tetragonal LaMn2Ge2 [I4/mmm, #139], -3% equibiaxial strain in (001)
functional: LDA
density of electronic states g(E) within roughly 0.2 eV on either side of the Fermi level: 0.618 states/eV per atom
spin polarization near the Fermi level: 7.49 %
largest atomic spin magnetic moment: 1.740 μ_B
elastic strain energy: 18.09 meV per atom
average in-plane stress (σxx + σyy)/2 (tensile > 0): -5.650 GPa
observed: unstrained LaMn2Ge2 (I4/mmm): ordered moment = 3 μB (for Mn, 2 K, neutron diffraction)

tetragonal NaMnAs [P4/nmm, #129]
functional: r²SCANh
calculated bandgap energy: 1.61 eV

C15 CaIr2 [Fd-3m]
functional: PET-OMat-S (machine-learned potential)
G_VRH: 61.95 GPa
isotropic Young's modulus in the Voigt–Reuss–Hill (VRH) scheme: 165.3 GPa
c11: 230.9 GPa
c12: 133.9 GPa
c44: 72.96 GPa
Poisson's ratio (Voigt–Reuss–Hill average): 0.334

hexagonal Sr3Hg3As2P [P-6, #174]
functional: r2SCAN
density of electronic states g(E) within roughly 0.2 eV on either side of the Fermi level: 0.360 states/eV per atom

NiAs-type MgS [P63/mmc, #194]
functional: PET-OMAD-S (machine-learned potential)
mean atomic volume: 17.5 Å^3/atom
observed: MgS (Fm-3m): volume = 17.61 Å³/atom (diffraction)

CdCuSn2O6 [R3]
functional: MACE-MPA-0 (machine-learned potential)
wavenumber of the lowest-lying optical phonon at the Brillouin zone centre (negative if imaginary): 100.8 cm-1

rock-salt ZrN [Fm-3m, #225]
functional: PBEsol
mean atomic volume: 11.8 Å^3/atom
observed: volume = 11.99 Å³/atom (diffraction)

trigonal Ga2NBr [P3m1, #156]
functional: HSEsol
calculated bandgap energy: 0.31 eV

orthorhombic HfTa3Si4 [Pmm2, #25], 2.5 GPa
functional: PBE
mass per unit volume: 10.62 g/cc
ΔV/V: -1.554 %

tetragonal Pb2NbSnO6 [P4/mmm, #123]
functional: PBE
mean atomic volume: 14.1 Å^3/atom

SnGeSeTe, ultrathin sheet, +1.6% uniaxial strain along the shortest lattice vector
functional: HSE06@PBE
calculated bandgap energy: 0.94 eV

Ti2CSn MAX phase, [0001], [1-100] shear strain component = +2.25%
functional: WC
density of electronic states g(E) within roughly 0.2 eV on either side of the Fermi level: 0.461 states/eV per atom
elastic strain energy: 2.364 meV per atom
shear stress σs: 2.272 GPa

orthorhombic AlB3N2P2 [Amm2, #38]
functional: PET-MAD-S 1.6 (machine-learned potential)
E_form: -0.24 eV atom⁻¹

TaNbAsP [Imm2]
functional: PBE
cell parameter a: 3.375 angstrom
b: 3.432 angstrom
c: 11.58 angstrom
mass per unit volume: 9.398 g/cc
mean nearest-neighbour (NN) spacing: 2.562 angstrom
minimum distance from Ta to its nearest neighbors: 2.570 angstrom

sphalerite-type CdTe, 4 GPa
functional: PBEsol
cell parameter a: 6.323 angstrom
mass per unit volume: 6.306 g/cc
mean nearest-neighbour (NN) spacing: 2.738 angstrom
minimum distance from Te to its nearest neighbors: 2.738 angstrom
largest Te–ligand distance in the first coordination shell: 2.738 angstrom
ΔV/V: -7.642 %
observed: CdTe (diamond-like, F-43m) at ambient pressure: a = 6.46 Å; CdTe (zincblende, F-43m) at ambient pressure: density = 5.854 g/cm³

tetragonal Pd3As [I-4, #82]
functional: PBE
calculated bandgap energy: 0.00 eV

monoclinic SnPtS4 [P2/m, #10]
functional: MACE-MPA-0+D3(BJ) (machine-learned potential)
mean atomic volume: 20.5 Å^3/atom

fcc Ir [Fm-3m, #225]
functional: r2SCAN
density of electronic states g(E) within roughly 0.2 eV on either side of the Fermi level: 0.904 states/eV per atom
average vF: 7.982 10⁵ m/s

cubic Ba2CaTeO6 [Fm-3m, #225]
functional: r²SCAN+SOC
me*: 0.48 mₑ

PbCdTe2 [R-3m], -0.5% biaxial strain in the (11-20) plane
functional: PET-OMAD-S (machine-learned potential)
elastic strain energy: 0.358 meV per atom
average in-plane stress (σxx + σyy)/2 (tensile > 0): -0.365 GPa

tetragonal Ba2TaZrO6 [P4/mmm, #123], constrained to the Ba2TaRuO6 lattice
functional: PBEsol
mean nearest-neighbour (NN) spacing: 2.167 angstrom
average distance from the Zr site to its 6 nearest neighbors: 2.031 angstrom

C7Sn [Cm]
functional: GFN1-xTB (tight binding)
remark: doubtful: it relaxed to a cell whose proportions differ from the given one's by over 8%
bulk modulus B: 141 GPa

orthorhombic Hf3ZrO8 [Pmm2, #25]
functional: PBE
remark: doubtful: it includes the strain energy of another functional's geometry
E_form: -3.52 eV atom⁻¹

hexagonal SiGe [P63/mmc, #194], uniaxial strain ∥ [11-20]: -2.4%
functional: GFN1-xTB (tight binding)
wavenumber of the lowest-lying optical phonon at the Brillouin zone centre (negative if imaginary): 49.35 cm-1